First-principles data

[PBE] ordered Ga0.75Al0.25P0.75As0.25 (R3m): lattice parameter a = 3.933 angstrom, c lattice constant = 38.56 angstrom
[r2SCAN] Pb3S2Se (I4/mmm), I substituting for Se, 1 in 5: lattice parameter a = 4.308 angstrom, c lattice constant = 18.26 angstrom, average nearest-neighbor distance at the 6-coordinate dopant site = 3.282 angstrom, relative change in volume per atom = 2.234 %
[r2SCAN] lead tin telluride PbSnTe2 (P4/mmm): lattice parameter a = 4.567 angstrom, c lattice constant = 6.459 angstrom, ρ = 7.163 g/cm³, average nearest-neighbor distance ⟨dNN⟩ = 3.229 angstrom, smallest interatomic separation = 3.229 angstrom
[PBE] HfTiO4 (Cm): lattice parameter a = 12.88 angstrom, b-axis lattice constant = 3.895 angstrom, c lattice constant = 6.817 angstrom
[r2SCAN] lithium carbide LiC (Immm), N atom occupying a C lattice site, 1/16 substitution: lattice parameter a = 3.566 angstrom, b-axis lattice constant = 4.796 angstrom, c lattice constant = 5.350 angstrom, mean distance between the dopant and the closest atom = 1.224 angstrom, relative change in volume per atom = -1.531 %
[PBE] rutile IrO2: lattice parameter a = 4.537 angstrom, c lattice constant = 3.182 angstrom [measured: a = 4.49, c = 3.14 Å (rutile)]
[PBE+D3(BJ)] Ga4SeS3 (P3m1), Br substituting for S (site 2 of 3), 1 in 12: lattice parameter a = 3.671 angstrom, average nearest-neighbor distance at the 3-coordinate dopant site = 2.695 angstrom, relative change in volume per atom = 1.303 %
[r2SCAN] HfO2 (Pca21): lattice parameter a = 5.222 angstrom, b-axis lattice constant = 5.008 angstrom, c lattice constant = 5.037 angstrom
[PBE] Cs2FI (P4/mbm): lattice parameter a = 8.996 angstrom, c lattice constant = 4.270 angstrom, ρ = 3.956 g/cm³, average nearest-neighbor distance ⟨dNN⟩ = 3.196 angstrom, avg. distance from F to its 4 NNs = 2.924 angstrom
[PBEsol] monoclinic LaTaO4 (P21/c): lattice parameter a = 7.627 angstrom, b-axis lattice constant = 5.530 angstrom, c lattice constant = 7.786 angstrom [measured: a = 7.701, b = 5.561 Å (monoclinic P21/c, ceramic, powder XRD, on the paper's own axes)]
[r2SCAN] ordered MgZnSi0.5Ge0.5S4 (C2/m): lattice parameter a = 12.54 angstrom, b-axis lattice constant = 7.249 angstrom, c lattice constant = 7.226 angstrom
[PBEsol] TaPtSi2 (Pmn21): lattice parameter a = 3.497 angstrom, b-axis lattice constant = 5.619 angstrom, c lattice constant = 6.337 angstrom, ρ = 11.53 g/cm³, average nearest-neighbor distance ⟨dNN⟩ = 2.534 angstrom, smallest interatomic separation = 2.502 angstrom
[PBE+D3(BJ)] GeSSe (P2_1/m): lattice parameter a = 5.837 angstrom, b-axis lattice constant = 3.505 angstrom, c lattice constant = 6.068 angstrom, ρ = 4.914 g/cm³, average nearest-neighbor distance ⟨dNN⟩ = 2.461 angstrom, conventional unit-cell parameter β = 90.64 deg [measured: GeSSe (β): density 3.6 g/cm³ (phase obtained by shock compression)]
[r2SCAN] Al2Ga4N3As3 (P3m1), In atom occupying a Ga lattice site (site 3 of 4), 1/12 substitution: lattice parameter a = 3.613 angstrom, c lattice constant = 17.60 angstrom, average nearest-neighbor distance at the 4-coordinate dopant site = 2.290 angstrom, relative change in volume per atom = 1.291 %
[PBEsol] magnesium tin cadmium selenide Mg2SnCdSe4 (P4/mmm): lattice parameter a = 4.006 angstrom, c lattice constant = 11.26 angstrom
[PBE] ordered Sc0.5In0.5N (C2), Zr atom occupying a Sc lattice site (site 1 of 3), 1/9 substitution: lattice parameter a = 5.677 angstrom, b-axis lattice constant = 9.796 angstrom, c lattice constant = 5.676 angstrom, average nearest-neighbor distance at the 6-coordinate dopant site = 2.264 angstrom, relative change in volume per atom = 0.593 %
[PBE] SnGe4Si (P3m1): lattice parameter a = 4.159 angstrom, c lattice constant = 10.12 angstrom
[r2SCAN] Ge3TiO8 (C2/m), Bi atom occupying a Ge lattice site (site 1 of 2), with 16.7% bismuth: lattice parameter a = 9.065 angstrom, b-axis lattice constant = 6.008 angstrom, c lattice constant = 4.540 angstrom, average nearest-neighbor distance at the 6-coordinate dopant site = 2.133 angstrom, relative change in volume per atom = 6.938 %
[PBEsol] hafnium silver germanide HfAgGe (I4/mmm): lattice parameter a = 3.851 angstrom, c lattice constant = 14.27 angstrom
[PBEsol] In3GaTe4 (I-42m): lattice parameter a = 8.293 angstrom, c lattice constant = 6.880 angstrom, ρ = 6.489 g/cm³, average nearest-neighbor distance ⟨dNN⟩ = 2.880 angstrom, avg. distance from In to its 4 NNs = 3.229 angstrom
[PBE] FeCuOSe (P3m1), Cl atom occupying a Se lattice site, with 11.1% chlorine (remark: not the ground state): lattice parameter a = 3.479 angstrom, c lattice constant = 5.985 angstrom, average nearest-neighbor distance at the 4-coordinate dopant site = 2.533 angstrom, relative change in volume per atom = -0.123 %
[PBE+D3(BJ)] ordered In0.5Ga0.5S0.25Se0.75 (P3m1), Br atom occupying a S lattice site, 1/4 substitution: lattice parameter a = 3.899 angstrom, c lattice constant = 16.11 angstrom, average nearest-neighbor distance at the 3-coordinate dopant site = 2.757 angstrom, relative change in volume per atom = 2.060 %
[r2SCAN] PtNiCuAl3 (P4mm): lattice parameter a = 2.987 angstrom, c lattice constant = 8.758 angstrom
[PBEsol] ordered Ge0.375Si0.625 (Pm), As atom occupying a Si lattice site (site 1 of 5), with 10% arsenic: lattice parameter a = 6.798 angstrom, b-axis lattice constant = 3.918 angstrom, c lattice constant = 6.769 angstrom, average nearest-neighbor distance at the 4-coordinate dopant site = 2.474 angstrom, relative change in volume per atom = 0.759 %